First-principles data

Formula & Space group & Case & Functional & Remark & Result & experiment \\
\hline
Al$_2$ZnP$_2$I$_2$ & Fmm2 & C2 configuration, 100% heteroatomic pairs & hybrid DFT (HSE06) & doubtful: it includes the strain energy of another functional's geometry & energy relative to the C2 order with 50% unlike pairs -11.69 meV/atom & - \\
Pb$_3$Ba & R-3m & under +2.25% shear between [0001] and [11-20] & DFT (r2SCAN) & - & mean distance to the nearest neighbour 3.370 Å; shortest distance from Ba to its first shell of neighbours 3.682 Å; longest distance from Ba to its first shell of neighbours 3.801 Å & - \\
calcite-type vanadium(III) borate & - & AFM stacking of FM (0001) layers & DFT (PBE) & - & volume 9.1 Å³/atom & VBO3 (R-3c): volume 8.64 Å³/atom (diffraction) \\
AlBN2 & R3m & -2% biaxial strain in the (0001) plane & DFT (r2SCAN) & - & mean electron mass 0.42 m_e & - \\
L10 PtCo & P4/mmm & - & DFT (PBEsol) & not the ground state; doubtful: the run may have ended in a false, metastable or unconverged electronic or spin state & volume 12.9 Å³/atom & volume 13.34 Å³/atom (diffraction) \\
FeMnY$_2$O$_6$ & P-6m2 & at p = 8 GPa & PET-OMat-S (machine-learned potential) & not the ground state & volume 12.3 Å³/atom & - \\
NiCoRuCu & F-43m & - & DFT (PBEsol) & - & volume 11.7 Å³/atom & - \\
AlGa$_3$P$_3$As & Amm2 & - & DFT (PBE) & - & computed band gap 1.24 eV & - \\
barium triselenide & P-42$_1$m & - & DFT (r2SCAN) & without LO-TO splitting & top optical phonon 253 cm-1 & - \\
SnSi$_3$O$_8$ & Cmmm & lattice fixed to that of GeSi$_3$O$_8$ & DFT (r2SCAN) & - & hole mass (harmonic mean over directions) 1.287 m_e & - \\
wurtzite aluminium antimonide & - & - & DFT (PBEsol) & - & density 4.235 g/cm³; mean distance to the nearest neighbour 2.663 Å; lattice constant a 4.341 Å; lattice constant c 7.148 Å; mean distance from the Sb site to its 4 nearest neighbours 2.666 Å & AlSb (zincblende, F-43m): density 4.23 g/cm³ \\
Cu$_3$Mn & Cmmm & +1.5% [010] uniaxial strain & DFT (PBEsol) & not the ground state & computed band gap 0.00 eV & - \\
Sn$_2$Ag$_3$Ni$_3$ & Pm & - & DFT (PBEsol) & doubtful: it includes the strain energy of another functional's geometry & energy of formation -0.01 eV/atom & - \\
TiTa$_5$C$_6$ & C2/m & biaxial ε$_∥$ = +1.2%, (001) plane & DFT (PBEsol) & - & longest distance from Ti to its first shell of neighbours 2.224 Å; strain normal to the (001) plane -0.779 % & - \\
SrMn2As2 & P-3m1 & - & DFT (PBEsol) & not the ground state; doubtful & spin polarisation near the Fermi level 1.61 % & - \\
Pd3Ni3GeSi2 & P-6 & -2% biaxial strain in the (0001) plane & DFT (PBEsol) & - & lattice constant a 6.027 Å; lattice constant c 3.570 Å; density 9.229 g/cm³; mean distance to the nearest neighbour 2.347 Å; shortest distance from Ni to its first shell of neighbours 2.302 Å; longest distance from Ni to its first shell of neighbours 2.327 Å & - \\
WTiP2Cl2 & P-6m2 & on the lattice of WCrP2Cl2 & DFT-LDA & - & density of states within about 0.2 eV of the Fermi level 0.731 states/eV per atom & - \\
aluminium nitride & P6$_3$/mmc & - & BLYP & - & volume 9.0 Å³/atom & AlN (P63mc): volume 10.43 Å³/atom (diffraction) \\
LuSi$_2$NbO$_8$ & I-4m2 & - & DFT (PBE) & - & hole mass (harmonic mean over directions) 3.084 m_e & - \\
orthorhombic lanthanum iron oxide & Pnma & - & DFT (PBE) & not the ground state & density 6.800 g/cm³; mean distance to the nearest neighbour 2.072 Å; lattice constant a 5.520 Å; lattice constant b 7.792 Å; lattice constant c 5.513 Å; mean distance from the Fe site to its 6 nearest neighbours 1.981 Å & density 6.631 g/cm³ (perovskite, from unit-cell volume), a = 5.56, b = 7.85, c = 5.56 Å (orthorhombic perovskite, 300 K, Pnma setting, neutron powder diffraction, on the paper's own axes) \\
CdCu & Pm-3m & (001) plane strained biaxially by +1.5%, remaining dimensions unchanged & DFT (PBEsol) & - & computed band gap 0.00 eV & - \\
HgMgS$_2$ & R3m & biaxial ε$_∥$ = +3%, (0001) plane & DFT-LDA & - & volume 23.9 Å³/atom & - \\
PbMgSe$_2$ & R-3m & - & DFT (PBE) & - & energy of formation -0.86 eV/atom & - \\
scandium orthoniobate & Cmmm & - & DFT (PBEsol) & - & mean electron mass 0.82 m_e & - \\